Calculated properties

RbCl (Pm-3m), -1% biaxial strain in the (110) plane by PET-OMat-S (machine-learned potential) => E(ε) − E(0) 0.602 meV per atom, half-trace of the in-plane stress tensor (compression negative) -0.309 GPa
Tl2SiF6 (Fm-3m), -3% (111) biaxial strain, out-of-plane dimension fixed by GGA-PBEsol => E(ε) − E(0) 5.986 meV per atom, half-trace of the in-plane stress tensor (compression negative) -1.921 GPa
MgHgBr4 (P-4m2), on the lattice of MgHgCl4 by HSE06@PBE => calculated energy band gap 2.94 eV
CeAlGe (I41md), -3% uniaxial strain along [100] by GGA-PBEsol => lattice parameter c 14.84 angstrom, density 6.218 g/cm³, avg. NN distance rNN 2.677 angstrom, minimum distance from Al to its nearest neighbors 2.420 angstrom, maximum first-shell bond length around aluminum 2.446 angstrom, mean strain normal to the load axis 0.960 % [expt.: unstrained CeAlGe (LaPtSi-type tetragonal, I41md): a = 4.292, c = 14.75 Å (single crystal, 250 K, single-crystal x-ray diffraction)]
Pd4InBi (P-6m2), at 8 GPa by GGA-PBE => density of electronic states g(E) within roughly 0.2 eV on either side of the Fermi level 0.475 states/eV per atom
cubic K2SiF6, under uniaxial strain of +3% in the [111] direction, other dimensions fixed by GGA-PBEsol => static εr 6.9
NbHf2IrO8 (Cmm2), [100] axis strained uniaxially by -1.2% by LDA (remark: doubtful) => electron band mass 0.63 m₀
GeSi3O8 (Pmmm), at 15 GPa by PET-OMAD-S (machine-learned potential) => volume per atom 7.8 Å^3/atom